DFT results

At the HSE level, KAlAs2S5 (space group C2) shows a calculated direct band gap of 3.46 eV.
According to HSE, AlIrS3 (space group R3c) has a calculated direct band gap of 2.18 eV.
According to HSE, tetragonal silver indium diselenide has a calculated direct band gap of 0.96 eV, a crystallographic density Dx of 5.59 g/cc and a decomposition energy ΔEd (compound minus competing phases) of -53 meV per atom. Measurements on it find a band gap of 1.24 eV (single crystal, 80 K, optical absorption edge) and a density of 5.81 g/cm³ (chalcopyrite, X-ray).
According to HSE, Na₂PtO₂ (space group Immm, no. 71) has a calculated direct band gap of 3.22 eV, a crystallographic density Dx of 6.66 g/cc and a decomposition energy ΔEd (compound minus competing phases) of -74 meV per atom.